DFT results

Task: estimate the HSE06 hybrid DFT result for Ge₃Si (space group P3m1, trigonal).
Answer: ΔEf 0.03 eV per atom

Q: What does r2SCAN meta-GGA give for a (110)-oriented surface of Na₃CuSn₂Ge₂ (sodium copper tin germanide) (space group Pmmn, orthorhombic) (remark: may be polar)?
A: The specific surface energy is 0.32 J/m2.

Q: What does r2SCAN+rVV10 give for the (001) surface of orthorhombic GeS (space group Pnma)?
A: The specific surface energy is 0.36 J/m2.

Q: What does Boltzmann equation in r2SCAN give for lithium platinate (space group Fddd, orthorhombic) (temperature: 300)?
A: The κl,avg (300 K, phonon BTE, r2SCAN) is 4.15 W/mK, the κ_lat along the lowest-conductivity axis (T = 300 K, r²SCAN) is 3.80 W/mK, the lattice thermal conductivity anisotropy ratio κ_max/κ_min at room temperature (BTE, r2SCAN) is 1.16 and the mean relative phonon linewidth at room temperature (BTE, r2SCAN) is 5.27 %.

Q: What does r2SCAN with the coupling to phonons give for YSc₂Se₃ (yttrium scandium selenide) (space group P3̄m1, trigonal)?
A: The linear specific heat coefficient at the r2SCAN level is 17.31 mJ/(mol K²).

Task: estimate the r2SCAN meta-GGA result for LiZnBS₃ (space group Cc, monoclinic).
Answer: D_calc 2.74 g/cm^3, ΔE vs. competing phases 64 meV per atom and crystal binding energy relative to isolated atoms 3.89 eV per atom

Task: estimate the r2SCAN meta-GGA result for a (101̄0)-oriented surface of Cu₉Zn₇Ga₂ intermetallic (space group P3̄1m, trigonal).
Answer: specific surface energy 1.18 J/m2

Task: estimate the r2SCAN meta-GGA result for IrGe₄ (iridium germanide) (space group P3₁21, trigonal).
Answer: mean atomic volume 17.5 Å^3/atom

Q: What does r2SCAN meta-GGA give for vanadium(IV) sulfide (space group I4̄2d, tetragonal)?
A: The maximum local magnetic moment is 1.08 μB, the μ_0M_s is 0.16 T and the FM stabilisation energy against the most favourable competing order is 47 meV per magnetic atom.

Task: estimate the r2SCAN meta-GGA result for Rb₃Ag intermetallic (space group P2₁/m, monoclinic).
Answer: mean atomic volume 65.9 Å^3/atom

Q: What does HSE06 hybrid DFT give for In3GaP4 (space group Pmn21)?
A: The theoretical direct gap Eg^dir is 1.67 eV, the theoretical Eg^SOC is 1.64 eV, the D_calc is 4.61 g/cm^3 and the ΔE vs. competing phases is 14 meV per atom.
Experiment gives In0.75Ga0.25P (P63mc) a band gap of 1.6 eV (nanostructure, 10 K, photoluminescence assigned to band-to-band emission).

Task: estimate the r2SCAN meta-GGA result for Gd₂MgSiO₆ (space group P2₁/c, monoclinic).
Answer: maximum local magnetic moment 6.86 μB, μ_0M_s 0.00 T and FM stabilisation energy against the most favourable competing order -2 meV per magnetic atom

Task: estimate the a fit to the RPA's screening (on r2SCAN's bands) result for Cd₄BeTe₅ (cadmium beryllium telluride) (space group I4̄, tetragonal).
Answer: reciprocal screening length 1.15 Å⁻¹

Q: What does derived from AMSET without the carriers' screening of phonons (r2SCAN's bands fitted to HSE06's, with spin-orbit coupling), and from the phonons' Boltzmann equation (r2SCAN) give for Lu₂Y₂C₃ (lutetium yttrium carbide) (space group I2₁3, cubic) (temperature: 600, bands: hse06, carriers: holes, doping: 19)?
A: The peak p-type ZT at 600 K with the lattice thermal conductivity scaled from 300 K is 0.5.

Q: What does r2SCAN+rVV10 give for a (0001)-oriented surface of KAl₃SnP₄ (potassium aluminum tin phosphide) (space group P3m1, trigonal) (remark: may be polar)?
A: The specific surface energy is 0.50 J/m2.

Task: estimate the r2SCAN meta-GGA result for rock-salt magnesium monoxide(100).
Answer: specific surface energy 1.09 J/m2
Experiment gives the (100) surface of MgO (Fm-3m) a surface energy of 1.15 J/m² (NaCl type, (100) face).